At the PBE level, YFeNi4C8 (yttrium iron nickel carbide) (space group F-43m) shows a calculated electronic band gap of 0.00 eV.
At the PBEsol level, NiFe intermetallic (space group R-3m) shows a crystallographic density Dx of 8.823 g cm⁻³, an average nearest-neighbor distance of 2.474 Å, a cell parameter a of 2.474 Å, a unit cell dimension c of 12.20 Å and a d_min(Ni–any atom) of 2.474 Å. Experimentally, NiFe (tetrataenite, P4/mmm) has a density of 8.275 g/cm³ (calculated from cell).
According to PET-OMat-S (machine-learned potential), ZrTiPdSi3 (zirconium titanium palladium silicide) (space group Amm2) (remark: without LO-TO splitting) has a highest-frequency Γ mode without LO–TO splitting of 345 cm-1.
At the SevenNet-l3i5 (machine-learned potential) level, InCuAl2O4 (indium copper aluminum oxide) (space group P-6m2) shows an average volume per atom of 11.3 Å³ per atom.
According to r²SCAN, Mn3WP2As2 (space group Pm) (ε_biax = +3.6% in the (001) plane, all other strains zero) has a net magnetic moment μ of 0.99 μB per atom.
According to MACE-MPA-0 (machine-learned potential), WC-type niobium(III) nitride (space group P-6m2) has a lowest optical phonon frequency at Γ (imaginary shown as negative) of 525.0 cm-1.
At the SevenNet-0 (machine-learned potential) level, Cs3YbF6 (cesium ytterbium fluoride) (space group Fm-3m) (remark: doubtful: the cell is unstable against strain in DFT) shows a K0 of 25 GPa.
At the LDA level, SnTiO2Te (space group Pmm2) shows a lowest optical phonon frequency at Γ (imaginary shown as negative) of -152.9 cm-1.
At the PBEsol level, ordered GeS0.75Se0.25 (space group Cmmm) shows a formation enthalpy of -0.26 eV/atom.
At the r²SCAN level, GaAlO3 (gallium aluminum oxide) (space group R32) (remark: doubtful: it includes the strain energy of another functional's geometry) shows a formation enthalpy of -2.72 eV/atom.
According to PBEsol, PtAgCuAl intermetallic (space group Pmmm) has a density of electronic states g(E) within roughly 0.2 eV on either side of the Fermi level of 0.376 states/eV per atom, a mean carrier speed at the Fermi energy of 7.019 10⁵ m/s, a G_VRH of 50.53 GPa, an E_VRH of 138.0 GPa, a Poisson's ratio νH in the Hill approximation of 0.365 and a speed of sound (longitudinal, polycrystalline) of 4.545 km s⁻¹.
According to B3PW91, ordered Cd0.5Zn0.5Se (space group P3m1) has a calculated min. direct gap of 1.912 eV. Experiment gives Cd0.5Zn0.5Se (alloy, F-43m) a band gap of 2.1 eV (experimental value quoted from Adachi's 2009 compilation).
According to PBE, Tl2MnCoBr6 (space group P-3m1) (+0.75% biaxial strain in the (0001) plane) has a density of electronic states g(E) within roughly 0.2 eV on either side of the Fermi level of 0.702 states/eV per atom, a max. atomic spin moment ms of 4.239 μ_B, an E_strain of 0.200 meV per atom and a ⟨σ∥⟩ (tension positive) of 0.193 GPa.
According to LDA, hexagonal diyttrium dioxide sulfide (+2% equibiaxial strain in (11-20)) has an electron band mass of 0.67 mₑ.
At the LDA level, a 2D sheet of ordered Hf0.5Zr0.25Ti0.25NBr (biaxially strained in plane by +1.5%) shows an E_strain of 5.514 meV per atom and a mean in-plane 2D stress (positive = tensile) of 2.694 N/m.
At the PBEsol level, Hf2Nb2CrN5 (hafnium niobium chromium nitride) (space group R3m) (-3% equibiaxial strain in (0001)) shows a strain along the (0001) plane normal of 2.964 %.